DFT results

## rhombohedral TaHf [R$\bar{3}$m, rhombohedral], lattice parameters set to TiTa values
r2SCAN+rVV10 results
density of states within about 0.2 eV of the Fermi level: 1.113 states/eV per atom
mean Fermi velocity: 6.030 10⁵ m/s

## monoclinic MoNbCN [C2, monoclinic], -2% equibiaxial strain in (001)
DFT (PBEsol) results
lattice constant a: 6.236 Å
lattice constant b: 4.953 Å
lattice constant c: 5.883 Å
density: 8.773 g/cm³
mean distance to the nearest neighbour: 2.151 Å
shortest distance from C to its first shell of neighbours: 2.153 Å

## monoclinic V$_2$NbTaO$_{10}$ [Pm, monoclinic]
HSEsol results
computed band gap: 1.80 eV

## L12 Pt$_3$Mn
TPSS results
density of states within about 0.2 eV of the Fermi level: 0.760 states/eV per atom
mean Fermi velocity: 4.170 10⁵ m/s
spin polarisation near the Fermi level: 21.38 %
largest spin moment on one atom: 3.811 μB
measured: ordered moment = 3.6 μB (for Mn, 77 K, neutron diffraction with magnetization)

## trigonal Cd$_3$MgO$_4$ [P3m1, trigonal], ε_[0001] = -0.5%, uniaxial
HSE06@PBE results
computed band gap: 1.45 eV

## monoclinic Al$_2$VTaSc$_2$As$_2$ [Pm, monoclinic]
DFT-LDA results
density of states within about 0.2 eV of the Fermi level: 0.378 states/eV per atom

## K4Br3Cl [Im-3m]
r2SCAN+D4 results
volume: 29.9 Å³/atom

## Na3ClI2 [P-3m1], +3% biaxial strain in the (0001) plane
HSE06@PBE results
computed smallest direct gap: 4.271 eV

## cubic AlCu [Pm$\bar{3}$m, cubic]
DFT (PBEsol) results
volume: 13.0 Å³/atom
measured: AlCu (C2/m): volume = 14.03 Å³/atom (diffraction)

## CoPt2Ni [Cmmm], +1.5% biaxial strain in the (100) plane
EAM (force field) results
remark: not the ground state
volume: 12.9 Å³/atom

## orthorhombic GeSi$_2$O$_6$ [C222, orthorhombic]
MACE-MPA-0 (machine-learned potential) results
volume: 14.8 Å³/atom

## H2TaNbO6 [R3]
DFT-LDA results
remark: doubtful: it includes the strain energy of another functional's geometry
formation energy: -2.33 eV/atom